tetragonal NaReO4 (I41/a), under biaxial strain of +3.6% in the (001) plane, other dimensions fixed by DFT-PBEsol → lowest zone-center optical phonon frequency (negative if imaginary) 62.52 cm^-1, mean clamped-ion dielectric constant 2.924, orientationally averaged refractive index in the long-wavelength limit 1.710, optical birefringence (extraordinary minus ordinary) 0.071
10H-SiC (P3m1), -2% axial strain in the [0001] direction by GFN1-xTB (tight binding) → V/N 11.1 A^3/atom [measured: unstrained SiC (P3m1): volume 10.34 Å³/atom (diffraction)]
tetragonal RbGaH4 (I-4m2), shear strain of +4.5% between the [001] and [110] directions by DFT-PBEsol → ⟨d_NN⟩ 1.829 Å, min. H–1NN distance 1.627 Å, maximum first-shell H–neighbour separation r_max 1.629 Å
monoclinic Sn2GeSiO8 (Pm), ε_biax = -1.5% in the (001) plane by DFT-PBEsol → V/N 10.2 A^3/atom